Calculated properties

Crystal  Space group  Case  observed  Method  Remark  top zone-centre optical mode [cm⁻¹]
Al2 As2 In1 P1  P3m1, No. 156  -0.75% uniaxial deformation along [1-100]  -  PBEsol  without LO-TO splitting  414
C15 ScAl2  -  -  -  PBEsol  without LO-TO splitting  475
smithsonite (zinc(II) carbonate)  R-3c, No. 167  at 5 GPa  ZnCO3 (R-3c) at ambient pressure: highest zone-centre phonon 1408 cm⁻¹ (powder, Raman)  PBEsol  without LO-TO splitting  1430
CaMg2Sb2  P-3m1  +1% biaxial strain in the (0001) plane  -  PBEsol  without LO-TO splitting  242